Calculated properties

Sr₂ZnWO₆ (P2₁/c), +0.75% uniaxial strain along [010]; PBEsol; maximum distance from W to its first-shell neighbors: 1.929 Å; average strain perpendicular to the loading direction: -0.224 %
rutile-type SiO₂; WC; mean atomic volume: 7.9 Å3/atom; vs measured: volume 7.76 Å³/atom (diffraction)
ZnHgS₂ (P4̄m2); PET-MAD-S 1.6+D3(BJ) (machine-learned potential); wavenumber of the lowest-lying optical phonon at the Brillouin zone centre (negative if imaginary): 31.19 cm⁻¹
Ga₂AlPAs₂ (P3m1); GW (G₀W₀@PBE); calculated band gap Eg: 1.50 eV
InGaAlP₃ (P3m1), on the lattice of InGaAlAs3; SevenNet-0 (machine-learned potential); Voigt–Reuss–Hill shear modulus: 31.16 GPa; Hill Young's modulus EH: 72.10 GPa; C11: 77.33 GPa; C12: 13.67 GPa; C13: 12.58 GPa; C33: 83.04 GPa
WMoSe₄, atomically thin sheet, on the lattice of WMoS4; optB88-vdW; calculated min. direct gap: 1.391 eV
wurtzite CdTe (P63mc), +2% biaxial strain in the (0001) plane; Stillinger-Weber (force field) (remark: without LO-TO splitting); top zone-centre optical mode: 166 cm⁻¹; vs measured: unstrained CdTe (F-43m): highest zone-centre phonon 141 cm⁻¹ (Raman scattering)
InGaO₃ (R3̄), +2.25% shear strain between [1-100] and [11-20]; LDA; effective mass of electrons: 0.16 m_e
Hf₂InS₃ (P3̄m1); PBEsol (remark: doubtful: it includes the strain energy of another functional's geometry); formation enthalpy: -1.23 eV/atom
PbNbCSn (R3m); LDA; calculated band gap Eg: 0.00 eV
Rb₄VS₄ (P4̄3m); HSE06; magnetic moment: 0.11 μB/atom
Ti₂SiGe (Pmmm); MS2; density of electronic states g(E) within roughly 0.2 eV on either side of the Fermi level: 0.523 states/eV per atom
Li₄NbNi₃O₈ (R3̄m); PBE+U; magnetic moment: 0.31 μB/atom
CaCu5-type LaNi₅; PBEsol; mean atomic volume: 13.7 Å3/atom; vs measured: volume 14.42 Å³/atom (diffraction)
BaSrNi₆ (P3m1); PBE; maximum atom-resolved spin moment: 0.420 μ_B
SrPbHfTiO₆ (I4̄), +2% biaxial strain in the (100) plane; PBEsol; mean atomic volume: 13.1 Å3/atom